Simulation summary

Formula  Symmetry  System  Functional  Remark  Result  measured
Ba5SSe4  Immm, No. 71  -  HSE06  -  computed smallest direct gap 2.957 eV  -
Ag2Li2TiS4  I-42m  +2% uniaxial strain along [001], other dimensions held  PBE0  -  computed smallest direct gap 3.961 eV; median optical excitation energy 6.717 eV  -
SrPtH4  Immm, No. 71  shear strain of +1.12% between the [001] and [100] directions  r2SCAN  -  computed smallest direct gap 2.326 eV  -
HfSiO4  I41/amd  -0.5% uniaxial strain along [001]  HSE06  doubtful: the k-points may have missed a band edge, or a crossing of bands  computed smallest direct gap 7.668 eV  -
Mg4ZnCdSe6  C2, No. 5  -  HSE06  -  computed smallest direct gap 1.436 eV; median optical excitation energy 6.085 eV  -
In3Ga5Se5S3  P3m1  at 1 GPa  HSE06+D3  -  computed smallest direct gap 1.677 eV  -
Sn4H8N2S2  C2/c  -  DSH  -  computed smallest direct gap 3.743 eV  -
Ga2Al4P3Sb3  Pmm2  -  AM05  -  computed smallest direct gap 0.511 eV  -
2H-silver aluminium oxide  -  shear strain of +3.6% between the [11-20] and [1-100] directions  WC  -  computed smallest direct gap 2.415 eV  -
stannic sulfide  Fd-3m, No. 227  -  DD-r2SCANH  -  computed smallest direct gap 2.520 eV  SnS2 (P-3m1): smallest direct gap = 2.88 eV (optical measurement)
Hf4SnS7Se3  P3m1, No. 156  uniaxial strain ∥ [11-20]: +1.6%  r2SCAN+D3(BJ)  -  computed smallest direct gap 1.578 eV  -
BeCdSeTe  P3m1, No. 156  -  LDA  -  computed smallest direct gap 1.105 eV  -
InSc4N5  R-3m  -  LDA  -  computed smallest direct gap 1.290 eV  -
(pentafluorophenyl)silver(I)  Cmcm, No. 63  shear strain of +2.25% between the [001] and [100] directions  GLLB-SC  -  computed smallest direct gap 5.045 eV  -
ScGeBiTe4  -  sheet, +1.5% biaxial strain in its plane  GW (G0W0 from PBEsol)  doubtful: the step to a band edge, which was taken from another method's bands, may not hold here  computed smallest direct gap 1.296 eV  -
MgNbVO6  Cm, No. 8  -  HSE06  -  computed smallest direct gap 4.168 eV; direction-averaged hole mass m_h (harmonic mean) 2.016 m_0  -